First-principles data

We ran PBE+D3(BJ) on GaSe (P63/mmc) and found that its E_form is -0.4 eV per atom. Measurements on GaSe (phase not stated) find a formation enthalpy of -38 kcal/mol (298 K).
When rhombohedral HfSnO4 (R-3m, no. 166) is calculated with DFT-PBE, the atomic volume is 11 Å³ per atom.
We ran HSE06@PBE on MgZn5O6 (Cm) (+2.4% uniaxial strain along [100]) and found that its calculated direct band gap is 2.760 eV.
We ran vdW-DF-C09 on CaCu5-type LaCo5 (under biaxial strain of +2.4% in the (11-20) plane) and found that its net spin moment is 1.1 μ_B/atom. When unstrained LaCo5 (CaCu5 type, P6/mmm) is measured, the saturation moment per atom is 1.18 μB.
We ran DFT-PBE on orthorhombic CrTaO4 (Cmmm, no. 65) and found that its unit cell dimension a is 6.519 angstrom, its length of lattice vector b is 6.640 angstrom, its cell parameter along the c axis is 3.074 angstrom, its mass density is 7.411 g/cm^3 and its average nearest-neighbor distance is 1.996 angstrom.
We ran DFT-PBEsol on rhombohedral MgInAlO4 (R3m, no. 160) (at 6 GPa) and found that its hole effective mass mh* harmonically averaged over directions is 2.422 m₀.
When tetragonal ZnMg (P4/mmm, no. 123) is calculated with DFT-PBE (remark: doubtful), the mean carrier speed at the Fermi energy is 11.85 10⁵ m/s.
When orthorhombic InAl2PAs2 (Imm2, no. 44) is calculated with SCAN, the calculated direct band gap is 1.726 eV.
We ran HSE06@PBE on rhombohedral ZnSiO3 (R32, no. 155) (ε_[0001] = -3%, uniaxial) and found that its calculated direct band gap is 5.877 eV.
When Al2PdAu (Fm-3m) is calculated with DFT (LDA) (remark: doubtful), the mass density is 10.15 g/cm^3.
When triclinic Rb4SnO4 (P-1, no. 2) (ε_[100] = +3%, uniaxial) is calculated with SCAN, the calculated direct band gap is 2.640 eV.
We ran PET-OMAD-S+D3(BJ) (machine-learned potential) on tetragonal Mg2SSe (P-4m2, no. 115) and found that its atomic volume is 24 Å³ per atom.
We ran PET-OMat-S (machine-learned potential) on hexagonal V4P2O (P-6m2, no. 187) and found that its bulk modulus K is 101 GPa.
We ran DFT (r2SCAN) on tetragonal Rb4KNaAu2O2 (P4/mmm, no. 123) and found that its calculated direct band gap is 0.655 eV.
We ran PBE+D3 on cubic AlP (F-43m, no. 216) (cell parameters taken from AlAs) (remark: without LO-TO splitting) and found that its top zone-centre optical mode is 378 cm⁻¹. Experimentally, unstrained AlP (zincblende, F-43m) has a zone-centre TO phonon of 54.5 meV.
When Sn2CdSeTe2 (P21/m) (on the lattice of Sn2GeSeTe2) is calculated with DFT-PBE, the average nearest-neighbor distance is 3.034 angstrom and the average of the 6 shortest interatomic distances from the Cd site is 2.997 angstrom.
When cubic C (Fd-3m, no. 227) (under biaxial strain of +1% in the (001) plane) is calculated with PBEsol+D3(BJ), the static dielectric constant ε0 is 6. Experiment gives unstrained C (diamond, Fd-3m) a static permittivity of 5.67 (polycrystal, 298 K, CVD, at 145 GHz).
We ran DFT-PBEsol on 3C-SiC and found that its atomic volume is 10 Å³ per atom. As measured, it has a volume of 10.35 Å³/atom (diffraction).
When cubic BaTiO3 (Pm-3m) (+1% uniaxial strain along [110], other dimensions held) is calculated with PBE0, the calculated direct band gap is 3.867 eV. Measurements on unstrained BaTiO3 (Pm-3m) find a band gap of 3.41 eV (thermal gap from high-temperature equilibrium conductivity (above 600 C), conductivity minimum vs PO2).
When tetragonal MnFeCo6 (P4/mmm, no. 123) is calculated with DFT-PBE, the E_form is 0.1 eV per atom.
When tetragonal MgAs2O6 (P4_2/mnm, no. 136) is calculated with DFT-PBEsol (remark: doubtful), the average electronic part of the relative permittivity is 4.699 and the zero-frequency electronic refractive index (directional average) is 2.168.
We ran HSE06@PBE on a 2D sheet of Ga2SeS (in-plane strain: +3%, biaxial) (remark: doubtful) and found that its E_vac − E_VBM is 6.3 eV.
We ran DFT-PBE on LiMgAs (F-43m) (+0.75% uniaxial strain along [001]) (remark: without LO-TO splitting) and found that its top zone-centre optical mode is 313 cm⁻¹.
When tetragonal perovskite PbVO3 is calculated with DFT-PBE, the density of states N(E) averaged over approximately EF ± 0.2 eV is 0.268 states/eV per atom, the spin polarisation of the electronic states near the Fermi level is 100 % and the maximum spin magnetic moment on a single atom is 0.948 μB.